First-principles data

Within PET-MAD-S 1.6 (machine-learned potential), InAl₂N₃ (indium aluminum nitride) (P3̄m1) (P = 6 GPa) is found to have a lattice thermal conductivity at room temperature, averaged over x, y and z of 14.44 W/m-K, a κ_lat ⊥ c at room temperature of 14.84 W/m-K, a c-axis component of the lattice thermal conductivity tensor at room temperature of 13.64 W/m-K and an isotopically pure lattice thermal conductivity κ_pure at room temperature, averaged over x, y and z of 14.46 W/m-K.
Within PET-MAD-S 1.6 (machine-learned potential), cubic strontium difluoride ([001]–[110] shear strain: +3%) is found to have a lattice thermal conductivity at room temperature, averaged over x, y and z of 8.218 W/m-K and an isotopically pure lattice thermal conductivity κ_pure at room temperature, averaged over x, y and z of 8.229 W/m-K. Experiment gives unstrained SrF2 (Fm-3m) a thermal conductivity of 9.035 W/(m K) (300 K).
Lu₃YO₆ (lutetium yttrium oxide) (P3m1) was studied in DFT (r2SCAN) (remark: doubtful), where its lattice thermal conductivity at room temperature, averaged over x, y and z equals 3.587 W/m-K, its κ_lat ⊥ c at room temperature equals 3.895 W/m-K, its c-axis component of the lattice thermal conductivity tensor at room temperature equals 2.970 W/m-K and its isotopically pure lattice thermal conductivity κ_pure at room temperature, averaged over x, y and z equals 3.589 W/m-K.
Ga3As2Sb (P3m1) was studied in PET-OMat-S (machine-learned potential), where its lattice thermal conductivity at room temperature, averaged over x, y and z equals 16.09 W/m-K, its κ_lat ⊥ c at room temperature equals 17.39 W/m-K, its c-axis component of the lattice thermal conductivity tensor at room temperature equals 13.48 W/m-K and its isotopically pure lattice thermal conductivity κ_pure at room temperature, averaged over x, y and z equals 16.37 W/m-K.
BeZn₃Te₄ (beryllium zinc telluride) (P3m1) was studied in PET-OMAD-S+D3(BJ) (machine-learned potential), where its lattice thermal conductivity at room temperature, averaged over x, y and z equals 13.60 W/m-K, its κ_lat ⊥ c at room temperature equals 14.79 W/m-K, its c-axis component of the lattice thermal conductivity tensor at room temperature equals 11.20 W/m-K and its isotopically pure lattice thermal conductivity κ_pure at room temperature, averaged over x, y and z equals 14.33 W/m-K.
Within PET-OMAD-S+D3(BJ) (machine-learned potential), In₃Al₂As₂P₃ (Imm2) is found to have a lattice thermal conductivity at room temperature, averaged over x, y and z of 13.06 W/m-K and an isotopically pure lattice thermal conductivity κ_pure at room temperature, averaged over x, y and z of 13.08 W/m-K.
wurtzite magnesium selenide was studied in PET-OMat-S (machine-learned potential), where its lattice thermal conductivity at room temperature, averaged over x, y and z equals 18.92 W/m-K, its κ_lat ⊥ c at room temperature equals 17.97 W/m-K, its c-axis component of the lattice thermal conductivity tensor at room temperature equals 20.81 W/m-K and its isotopically pure lattice thermal conductivity κ_pure at room temperature, averaged over x, y and z equals 20.37 W/m-K.
Within PET-MAD-S 1.6 (machine-learned potential), monoclinic gallium sesquioxide (+1% uniaxial deformation along [010]) is found to have a lattice thermal conductivity at room temperature, averaged over x, y and z of 15.77 W/m-K and an isotopically pure lattice thermal conductivity κ_pure at room temperature, averaged over x, y and z of 15.91 W/m-K. Experimentally, unstrained Ga2O3 (β, C2/m) has a thermal conductivity of 21 W/(m K).
Within PET-MAD-S 1.6 (machine-learned potential), antifluorite dilithium oxide is found to have a lattice thermal conductivity at room temperature, averaged over x, y and z of 27.59 W/m-K and an isotopically pure lattice thermal conductivity κ_pure at room temperature, averaged over x, y and z of 29.00 W/m-K.
Within PET-MAD-S 1.6 (machine-learned potential), ZrGeO4 (I41/amd) (-1% biaxial strain in the (001) plane) is found to have a lattice thermal conductivity at room temperature, averaged over x, y and z of 16.06 W/m-K, a κ_lat ⊥ c at room temperature of 14.76 W/m-K, a c-axis component of the lattice thermal conductivity tensor at room temperature of 18.68 W/m-K and an isotopically pure lattice thermal conductivity κ_pure at room temperature, averaged over x, y and z of 16.37 W/m-K.
tetragonal SiS2 (I-42d) was studied in DFT (r2SCAN), where its lattice thermal conductivity at room temperature, averaged over x, y and z equals 14.70 W/m-K, its κ_lat ⊥ c at room temperature equals 13.16 W/m-K, its c-axis component of the lattice thermal conductivity tensor at room temperature equals 17.76 W/m-K and its isotopically pure lattice thermal conductivity κ_pure at room temperature, averaged over x, y and z equals 14.96 W/m-K.
rhombohedral germanium(II) telluride (P = 0.5 GPa) was studied in PET-MAD-S 1.6 (machine-learned potential), where its lattice thermal conductivity at room temperature, averaged over x, y and z equals 4.814 W/m-K, its κ_lat ⊥ c at room temperature equals 5.559 W/m-K, its c-axis component of the lattice thermal conductivity tensor at room temperature equals 3.323 W/m-K and its isotopically pure lattice thermal conductivity κ_pure at room temperature, averaged over x, y and z equals 4.997 W/m-K. Measurements on GeTe (R3m) at ambient pressure find a thermal conductivity of 4.4 W/(m K) and a thermal conductivity of 8 W/(m K) (300 K). Measurements on GeTe (rhombohedral, R3m) find a thermal conductivity of 3.37 W/(m K) (polycrystal, 7.8e+20 carriers per cm³, 298 K, lattice part).